First-principles data

Zinc substituting for aluminum (ZnAl) in RuCuAl<sub>4</sub> (P4/mmm) (12.5% Zn doping) was studied in MS2, where its density of states N(E) averaged over approximately E<sub>F</sub> ± 0.4 eV equals 0.351 states/eV per atom.
An atomically thin sheet of skippenite (Bi<sub>2</sub>Se<sub>2</sub>Te) (R-3m) (number of layers: 1) was studied in DFT-LDA, where its VBM depth below vacuum equals 5.89 eV.
Within DFT (PBEsol), a TiGeO<sub>4</sub>(0 1 0) slab (Cmmm) (6.4-Å-thick slab) is found to have an electron affinity of 6.10 eV.
Within DFT (PBE), an ordered Hf<sub>0.5</sub>Zr<sub>0.5</sub>(10-10) slab (R-3m) (4.6-Å-thick slab) is found to have a vacuum work function of 3.84 eV.
Within DFT (PBEsol), a Ru<sub>2</sub>HgSi(1 1 0) slab (P4/mmm) (8.3-Å-thick slab) is found to have a surface energy per unit area of 1.76 J m-2.
Within HSE06@PBE, a rock-salt KI(0 0 1) slab (14.0-Å-thick slab) is found to have a calculated band gap of 4.94 eV. As measured, bulk KI (rocksalt, Fm-3m) has a band gap of 6.2 eV.
Within r²SCAN+D3(BJ), Bi<sub>2</sub>Sb<sub>4</sub>Te<sub>9</sub> (P-3m1) is found to have a unit cell dimension a of 4.315 Å and a lattice constant c of 31.11 Å.
Within PET-MAD-S 1.6 (machine-learned potential), L1₀-ordered AgAu is found to have a volume of 17.6 Å³ per atom.
an ordered PtGe<sub>0.5</sub>Si<sub>0.5</sub>(1 0 0) slab (Pmn2<sub>1</sub>) (3.6-Å-thick slab) was studied in DFT (PBE) (remark: doubtful: it includes the strain energy of another functional's geometry), where its surface energy per unit area equals 0.87 J m-2.
Aluminum substituting for indium (AlIn) (next to 3 In and 11 Li) in Li<sub>5</sub>In<sub>4</sub> (P-3m1) (site fraction 1/16) was studied in DFT (PBEsol), where its unit cell dimension a equals 4.694 Å, its lattice constant c equals 8.755 Å, its ⟨d⟩ from the doped site to its 14 NNs equals 3.060 Å and its per-atom volume change ΔV/V<sub>0</sub> equals -0.969 %.
FeB (Cmcm) was studied in DFT (PBEsol), where its density of states N(E) averaged over approximately E<sub>F</sub> ± 0.2 eV equals 0.800 states/eV per atom, its mean magnitude of the group velocity on the Fermi surface equals 2.509 10⁵ m/s, its spin polarization P close to the Fermi level equals -54.88 % and its maximum local spin moment equals 1.187 Bohr magnetons. Experimentally, FeB (Pnma) has an ordered moment of 1.1 μB (for Fe, 4 K, magnetisation).
HfSTe (P3m1) was studied in DFT (PBEsol), where its density of states N(E) averaged over approximately E<sub>F</sub> ± 0.4 eV equals 0.216 states/eV per atom.
Within DFT (PBEsol), the (11-20) surface of TaGe2Sb (R3m) (3.7 Å film) is found to have a mean nearest-neighbour distance of 2.506 Å, a slab thickness between the outermost nuclei of 2.864 Å and a separation of the closest pair of atoms of 2.455 Å.
Within DFT (PBE), an atomically thin sheet of GeSe is found to have a m<sub>h</sub>* (harmonic average over directions) of 0.211 m_e.
Within LAK, bismuth substituting for tellurium (BiTe) (next to 4 Cd) in MgCd<sub>2</sub>SeTe<sub>2</sub> (P3m1) (site fraction 1/8) (remark: doubtful: the moment doesn't fit the electron count, so bands are partly filled on this k-mesh) is found to have a total spin moment m<sub>s</sub> of the cell of 0.778 Bohr magnetons and a maximum local spin moment of 0.356 Bohr magnetons.
A slab cut parallel to the (111) plane of Na<sub>2</sub>S (ca. 11 Å thick, outermost sodium exchanged for potassium) was studied in HSE06@PBE, where its calculated lowest direct band-gap energy E<sub>dir</sub> equals 2.234 eV.
Within SCAN, an atomically thin sheet of SbAs<sub>3</sub>N<sub>4</sub> (remark: doubtful) is found to have a VBM depth below vacuum of 4.99 eV.
Within DFT (PBEsol), InAlO<sub>3</sub> (Cm) is found to have a formation energy per atom of -2.20 eV/atom.
Br substituting for S in Zr2Pt3S2Se8 (P-3m1) (1 in 6) was studied in MACE-MPA-0 (machine-learned potential) (remark: doubtful: it includes the strain energy of another functional's geometry), where its substitution energy E<sub>sub</sub> equals 0.03 eV.
an ilmenite-type MgGeO<sub>3</sub>(11-20) slab (R-3) (9.9-Å-thick slab) was studied in DFT (PBEsol), where its VBM depth below vacuum equals 6.95 eV.
Within SevenNet-0 (machine-learned potential), the (11-20) surface of GeSi3C3Sn (R3m) (8.4 Å film) is found to have a surface energy per unit area of 0.72 J m-2.
Within DFT (PBE), copper substituting for cobalt (CuCo) (next to 8 Co and 4 Ta) in ordered Ta<sub>0.5</sub>Nb<sub>0.5</sub>Co<sub>3</sub> (P4/mmm) (8.33% Cu doping) is found to have a unit cell dimension a of 3.670 Å, a lattice constant c of 7.178 Å, a ⟨d⟩ from the doped site to its 12 NNs of 2.583 Å and a per-atom volume change ΔV/V<sub>0</sub> of 0.892 %.
Within optB88-vdW, the (11-20) surface of In2GaP3 (P3m1) (10.1 Å film) is found to have a calculated band gap of 1.10 eV.
Within DFT-LDA, an atomically thin sheet of ZrMo<sub>2</sub>O<sub>8</sub> (P-3m1) (2 ML) is found to have a VBM depth below vacuum of 9.09 eV.